Computed values

At the DFT-PBEsol level, dicalcium ruthenate (Cmce) (P = 4 GPa) shows a density of states N(E) averaged over approximately EF ± 0.4 eV of 0.410 states/eV per atom, a spin polarisation in the vicinity of the Fermi level of -9.21 % and a maximum local spin moment of 0.751 μB. When Ca2RuO4 (Pbca) is measured, the ordered moment is 1.3 μB (for Ru, by neutron diffraction, on a powder).
At the DFT (LDA) level, WMoRe2Te8 (Imm2) (remark: doubtful: the average over energy may be far from the value at the Fermi level itself, and can even change the other way) shows a density of states N(E) averaged over approximately EF ± 0.4 eV of 0.549 states/eV per atom.
At the DFT-r2SCAN level, Mn23Si6 (Fm-3m) (P = 1.5 GPa) (remark: doubtful) shows a density of states N(E) averaged over approximately EF ± 0.4 eV of 0.749 states/eV per atom, a spin polarisation in the vicinity of the Fermi level of -52.39 %, a modulus of rigidity (Hill average) of 51.93 GPa, an aggregate Young's modulus Y (VRH) of 132.3 GPa, an elastic modulus C11 of 150.1 GPa and an elastic modulus C12 of 71.40 GPa.
At the DFT-r2SCAN level, W2Pd2AgAu (Imma) shows a density of states N(E) averaged over approximately EF ± 0.4 eV of 0.427 states/eV per atom.